PBE+D3(BJ) predicts that ilmenite-type MgSiO<sub>3</sub> has an E<sub>form</sub> of -2.8 eV per atom. Measurements on MgSiO3 (R-3) find a formation enthalpy of -1486.6 kJ/mol (ilmenite, 298.15 K).
DFT-PBEsol gives CrBO<sub>3</sub> [No. 167] an a-axis lattice constant of 4.572 angstrom and a c of 14.16 angstrom. Experimentally, CrBO3 (R-3c) has a = 4.573, c = 14.23 Å (diffraction).
DFT-PBEsol predicts that the point defect N<sub>O</sub> (site 2 of 2) in ScInGa<sub>2</sub>O<sub>6</sub> [No. 146] (8.33% N) has a calculated widest gap in the density of states around E<sub>F</sub> of 1.631 eV and a calculated occupied-unoccupied gap of 0.312 eV.
DFT-PBE gives MnP-type WP a density of states within about 0.4 eV of the Fermi energy of 0.482 states/eV per atom.
DFT-r2SCAN predicts that the Hf<sub>2</sub>ZrCN<sub>2</sub> (110) surface [No. 107] (6.8 Å film) has a work function of 2.5 eV.
r2SCAN+rVV10 predicts that PdAs2 [Pa-3] has a density of states within about 0.4 eV of the Fermi energy of 0.202 states/eV per atom.
PBE0 predicts that Ga<sub>5</sub>AlAs<sub>6</sub> [No. 156] has a calculated widest gap in the density of states around E<sub>F</sub> of 2.080 eV and a calculated occupied-unoccupied gap of 2.080 eV.
DFT-r2SCAN predicts that BaSrCaMoO6 [F-43m] has an average volume per atom of 14 Å3/atom.
DFT (LDA) gives a two-dimensional (2D) nanosheet of ordered SnS<sub>1.5</sub>Se<sub>0.5</sub> [No. 8] (1 layer) a hole effective mass m<sub>h</sub>* harmonically averaged over directions of 0.439 m_e.
DFT-PBEsol predicts that the CoCuSi<sub>2</sub> (010) surface [No. 31] (5.2 Å film) has a work function of 4.8 eV.
vdW-DF-cx gives a (110) slab of FePt (about 8 Å thick) a magnetization M of 1.7 μB/atom.
DFT-PBE gives the point defect In<sub>Pb</sub> in PbB<sub>2</sub>SiO<sub>6</sub> [No. 148] (1 in 4) a net magnetic moment of the simulation cell (spin only) of 0.998 Bohr magnetons and a largest local magnetic moment (spin contribution) of 0.439 Bohr magnetons.
HSE06@PBE gives the point defect V<sub>O</sub><sup>0</sup> (site 1 of 4) in ordered Ge<sub>0.5</sub>Si<sub>0.5</sub>O<sub>2</sub> [No. 7] (24-atom cell) a calculated widest gap in the density of states around E<sub>F</sub> of 6.206 eV and a calculated occupied-unoccupied gap of 6.206 eV.
DFT (LDA) gives HfZrH4 [Imma] a density of states within about 0.4 eV of the Fermi energy of 0.238 states/eV per atom.
MACE-MPA-0 (machine-learned potential) gives the (110) surface of Si [Ia-3] (9.4 Å film, hydrogen-capped) a γ (relative to bulk and molecular H<sub>2</sub>) of -0.049 J m⁻².
DFT-r2SCAN predicts that the point defect Si<sub>C</sub><sup>0</sup> (site 5 of 6) in SnSi<sub>5</sub>C<sub>6</sub> [No. 156] (48-atom cell, from the pure elements) (remark: doubtful: it includes the strain energy of another functional's geometry) has a defect formation energy of 4.2 eV.
DFT-PBEsol gives ordered In<sub>0.25</sub>Ga<sub>0.75</sub>As [No. 8] a shortest interatomic distance d<sub>min</sub> of 2.445 angstrom.
HSE06@PBE predicts that a sheet of WMoSe4 [Pmma] (1 layer) has a calculated band gap of 2.0 eV. Experimentally, Mo0.5W0.5Se2 (monolayer, P63/mmc) has an optical gap of 1.57 eV (monolayer, 300 K, photoluminescence).
HSE03 gives ordered Sn<sub>0.5</sub>Ge<sub>0.25</sub>Si<sub>0.25</sub>O<sub>2</sub> [No. 2] a calculated band gap of 3.2 eV.
DFT-PBE gives the (010) surface of BaAg2SnSe4 [I222] (11.6 Å film) a calculated band gap of 1.1 eV. Experiment gives bulk BaAg2SnSe4 (I222) a band gap of 1.42 eV (298 K, diffuse reflectance).
SevenNet-0 (machine-learned potential) gives AlTiO3 [R-3, rhombohedral] an average volume per atom of 10 Å3/atom.
DFT-PBE gives the ordered PbS<sub>0.5</sub>Se<sub>0.5</sub> (11-20) surface [No. 166] (4.2 Å film) a conduction band minimum below the vacuum level of 2.9 eV.
DFT-r2SCAN predicts that Sr substituting for Rb in CsRbSb2O6 [Fm-3m] (1 in 4) has a density of states within about 0.4 eV of the Fermi energy of 0.030 states/eV per atom.
DFT-PBEsol predicts that Pt4GeSi [C2/m] has an a-axis lattice constant of 7.270 angstrom, a length of lattice vector b of 3.928 angstrom, a c of 7.292 angstrom, a volumetric mass density of 15.38 g/cc, a mean nearest-neighbour distance of 2.457 angstrom and a conventional unit-cell parameter β of 114.0 °.